Simulation summary

We ran GGA-PBEsol on In2MnZnF6 in Fm-3m, #225 (+2% (110) biaxial strain) (remark: without LO-TO splitting) and found that its highest optical phonon frequency at Γ is 443 cm⁻¹.
We ran GGA-PBEsol on CdHg3Se2Te2 in Cmm2, #35 (remark: without LO-TO splitting) and found that its highest optical phonon frequency at Γ is 171 cm⁻¹.
When Mn3FeAl4 in P4/mmm, #123 (+1.5% (110) biaxial strain) is calculated with GGA-PBEsol, the computed E_gap is 0.00 eV.
When MgTe in F-43m is calculated with GW (G0W0@r2SCAN), the computed lowest direct bandgap is 4.015 eV. When MgTe (F-43m) is measured, the band gap is 3.5 eV (quoted in the Experimental column of Table 1).
When La6As2SbBi3 in C2/m, #12 (at a pressure of 1.5 GPa) is calculated with r²SCAN, the volume per atom is 33.3 Å^3/atom.
We ran r²SCAN on B2 CsI (at a pressure of 2 GPa) and found that its incompressibility is 22 GPa. In experiments on CsI (cubic, Pm-3m) at ambient pressure, the bulk modulus is 13 GPa (293 K, polycrystal average from single-crystal data).
When Na2AsPS4 in P1, #1 (+2% strain applied along the [001] axis) is calculated with r2SCAN+D3(BJ), the volume per atom is 22.5 Å^3/atom.
We ran HSE on HfIr in P4/mmm and found that its volume per atom is 17.3 Å^3/atom.
When LiCa4Ga3N6 in Im-3m, #229 is calculated with DFT-LDA, the volume per atom is 15.0 Å^3/atom.
When A15 Ti3Pd is calculated with r2SCAN+rVV10, the electronic DOS in a window of about ±0.2 eV centered on the Fermi energy is 1.277 states/eV per atom.
When HgSiPH in P3m1, #156 is calculated with rev-vdW-DF2, the incompressibility is 23 GPa.
We ran GGA-PBEsol on TiV2C2 in R-3m, #166 and found that its basal-plane ρλ is 20.88 10⁻¹⁶ Ω m², its ρλ figure of merit for c-axis transport is 21.85 10⁻¹⁶ Ω m², its Poisson's ratio (Voigt–Reuss–Hill average) is 0.253, its speed of sound (longitudinal, polycrystalline) is 8.757 km/s, its polycrystalline shear wave velocity is 5.034 km/s and its Debye temperature from elastic constants is 763.8 K.